First-principles data

DFT-PBEsol gives Rh<sub>3</sub>Te<sub>4</sub> in C2/m a ΔH<sub>f</sub> of -0.41 eV/atom.

DFT-PBEsol gives Y2MnZrS6 in R3 (+1.6% biaxial strain in the (10-10) plane, other dimensions held) a net magnetization of 0.50 Bohr magnetons per atom.

DFT-PBEsol gives ordered Al<sub>2</sub>In<sub>0.5</sub>Ga<sub>0.5</sub>N in P-6m2 (remark: without LO-TO splitting) a highest Γ-point phonon frequency of 487 cm^-1.

DFT-PBEsol gives NiAs-type PtSn in P63/mmc a mean atomic volume of 20.0 Å3/atom. As measured, it has a volume of 19.81 Å³/atom (diffraction).

PET-OMat-S (machine-learned potential) gives AlB<sub>3</sub>P<sub>4</sub> in Amm2 a Debye temperature (elastic) of 781.4 K.

Hartree-Fock gives AgHF2 in P63/mmc a calculated bandgap of 13.15 eV.

SevenNet-0 (machine-learned potential) predicts that CCdHfZr in Amm2 (sheared by +2.25% between the [100] and [010] axes) has an E<sub>strained</sub> − E<sub>unstrained</sub> of 1.145 meV atom⁻¹ and a shear stress τ of 0.921 GPa.

DFT-PBEsol gives ordered In<sub>0.5</sub>Ga<sub>0.5</sub>P in P3m1 (+1.5% (0001) biaxial strain, out-of-plane dimension fixed) a direction-averaged hole mass m<sub>h</sub> (harmonic mean) of 0.158 m_0, an E<sub>strained</sub> − E<sub>unstrained</sub> of 5.395 meV atom⁻¹ and a mean in-plane stress σ<sub>∥</sub> (positive = tensile) of 2.457 GPa.

PET-OMat-S (machine-learned potential) predicts that AlMn<sub>5</sub>Si<sub>4</sub> in P4/mmm (remark: doubtful: it relaxed to a cell whose proportions differ from the given one's by over 8%) has a second-order elastic constant C<sub>44</sub> of 90.73 GPa, a Poisson's ratio (Hill) of 0.355, a v<sub>L</sub> (polycrystal) of 6.356 km s⁻¹, a transverse elastic wave velocity in the polycrystal of 3.015 km s⁻¹ and a Debye temperature (elastic) of 448.0 K.

DFT-r2SCAN predicts that rock-salt HgSe (I4/mmm symmetry prior to optimization) has a ΔH<sub>f</sub> of -0.12 eV/atom. When HgSe (F-43m) is measured, the formation enthalpy is -46 kJ/mol (298 K, thermochemical tables).

PET-MAD-S 1.6 (machine-learned potential) gives PtSn<sub>2</sub>Sr in Cmcm a minimum optical phonon frequency ω<sub>min</sub> at the Γ point (imaginary modes negative) of 14.60 cm^-1.

PET-MAD-S 1.6 (machine-learned potential) predicts that Cl<sub>2</sub>Rb in I4/mmm (+1.5% (110) biaxial strain) has a mean atomic volume of 36.4 Å3/atom.